Computed values

| formula | space group | system | functional | V/N [Å3/atom] | experimental value |
|---|---|---|---|---|---|
| BaCuZn2 intermetallic | Cmcm, No. 63 | +0.75% uniaxial strain along [100] | DFT (PBEsol) | 22.0 | - |
| NiAl3 intermetallic | Pmmm, No. 47 | -0.8% biaxial strain in the (001) plane | SCAN | 13.7 | - |
| Ba2ZnF6 (barium zinc fluoride) | I4/mmm, No. 139 | - | PET-OMAD-S+D3(BJ) (machine-learned potential) | 14.6 | - |
| InB3N4 | Amm2 | -0.75% biaxial strain in the (010) plane | PET-OMAD-S (machine-learned potential) | 9.6 | - |
| hexagonal Li3Sb | P63/mmc | +2.4% biaxial strain in the (0001) plane | DFT-LDA | 19.2 | unstrained Li3Sb (P63/mmc): volume 19.88 Å³/atom (diffraction) |
| Pb2ScBiO6 (lead scandium bismuth oxide) | R-3, No. 148 | +1.5% uniaxial strain along [0001] | DFT (PBEsol) | 14.2 | - |
| BaAu5 intermetallic | P6/mmm, No. 191 | - | MACE-MPA-0 (machine-learned potential) | 23.9 | volume 21.23 Å³/atom (diffraction) |
| LaNiAs2 (lanthanum nickel arsenide) | P4/nmm, No. 129 | +1% biaxial strain in the (001) plane | DFT (PBEsol) | 19.9 | - |